Computed values

Calculations on cubic VPbO3 with PBEsol yield a computed band gap of 0.00 eV.
With PBE, we obtain for Hg2SbBr (space group P3m1) (in the Hg2BiBr lattice) a mean distance to the nearest neighbour of 2.913 Å and a mean distance from the Sb site to its 6 nearest neighbours of 3.024 Å.
Calculations on BaTi2HfO6 (barium titanium hafnium oxide) (space group R32) (in the BaSc2HfO6 lattice) with PBEsol yield a density of states within about 0.2 eV of the Fermi level of 0.365 states/eV per atom, a spin polarisation near the Fermi level of 55.93 % and a largest spin moment on one atom of 0.706 μB.
Calculations on Cd6S5Se (space group Cm) (+3% biaxial strain in (001), no Poisson relaxation) with Stillinger-Weber (force field) yield an energy relative to the unstrained cell of 19.52 meV/atom and a mean in-plane stress, positive in tension of 3.922 GPa.
Calculations on Mg4SSeTe2 (space group P-42m) (+1% biaxial strain in the (001) plane) with MACE-MPA-0 (machine-learned potential) yield an energy relative to the unstrained cell of 0.827 meV/atom and a mean in-plane stress, positive in tension of 0.441 GPa.
Calculations on BCT-zinc monoxide with PBEsol+D3(BJ) yield a volume of 12.1 Å³/atom. Measurements on ZnO (P63mc) find a volume of 11.90 Å³/atom (293 K, diffraction).
Calculations on CuCs2AsCl6 (space group Fm-3m) (in the Cs2CuAsBr6 lattice) with PW91 yield a computed smallest direct gap of 1.194 eV.
Calculations on ordered Sn0.5Si0.5O2 (space group Pc) with PBEsol yield an elastic Debye temperature of 325.0 K.